Simulation summary

| Compound | Space group | Case | Method | Result | experiment |
|---|---|---|---|---|---|
| Rh<sub>2</sub>AgZn<sub>3</sub> | P4/mmm | - | SevenNet-0 (machine-learned potential) | lowest q = 0 optical phonon frequency ν<sub>opt</sub> (minus sign if imaginary) 59.53 cm^-1 | - |
| cerium disilicide (CeSi<sub>2</sub>) | I4<sub>1</sub>/amd | (110) slab, 5.7 Å film | r²SCAN+SOC | calculated band gap 0.00 eV | bulk CeSi2 (I41/amd): band gap = 0 eV (a metal, no gap) |